1. W2TaN3 (No. 190), +1.2% biaxial strain in the (0001) plane: MACE-MPA-0 (machine-learned potential) mean atomic volume 10 Å³ per atom
2. Ta3As5 (No. 123): MS2 average DOS within approximately ±0.2 eV of the Fermi level 0.705 states/eV per atom
3. GaBP2 (No. 156), +1% biaxial strain in the (0001) plane: PET-OMat-S (machine-learned potential) mean atomic volume 16 Å³ per atom
4. MnSc3BC3 (No. 8): PBE mean atomic volume 12 Å³ per atom
5. GeSi4 (No. 160), +1.5% biaxial strain in the (0001) plane: GFN1-xTB (tight binding) mean atomic volume 23 Å³ per atom
6. PtGe (F-43m), at 4 GPa: LDA mean atomic volume 20 Å³ per atom [experimental value: PtGe (Pnma) at ambient pressure: volume 16.08 Å³/atom (diffraction)]
7. Zn2HgCdS4 (No. 156): PBE+D3(BJ) hole effective mass m_h* harmonically averaged over directions 0.319 m_e
8. Hf2SiN4 (Fd-3m): PBEsol mean atomic volume 11 Å³ per atom
9. ZrHf (No. 187), +1% biaxial strain in the (0001) plane: PBE average DOS within approximately ±0.2 eV of the Fermi level 0.882 states/eV per atom, Fermi-surface average of v_F 3.132 10⁵ m/s
10. CdRb4AsP (No. 160), on the lattice of K4CdAsP: PBEsol (remark: without LO-TO splitting) highest optical phonon frequency at Γ 349 cm^-1
11. ReMoSSe3 (No. 156): PBE+D3(BJ) mean atomic volume 19 Å³ per atom
12. BiCa3Cl3 (No. 221): r2SCAN (remark: without LO-TO splitting) highest optical phonon frequency at Γ 254 cm^-1
13. ReMoS2Se2 (No. 8): PBE+D3(BJ) mean atomic volume 18 Å³ per atom
14. MoAl (No. 156): PBEsol average DOS within approximately ±0.2 eV of the Fermi level 0.911 states/eV per atom
15. TiNbO4 (No. 123), +1.6% uniaxial strain along [001]: MACE-MPA-0 (machine-learned potential) mean atomic volume 10 Å³ per atom
16. ZrAl2SrO6 (No. 123): PBE+U theoretical lowest direct band-gap energy E_dir 2.295 eV